Computed values

GaS [No. 166], at a pressure of 2 GPa
functional: rSCAN
theoretical band gap Eg: 1.8 eV
experiment: GaS (3-layer polytype, R-3m): band gap 2.55 eV (film, room-temperature photoluminescence)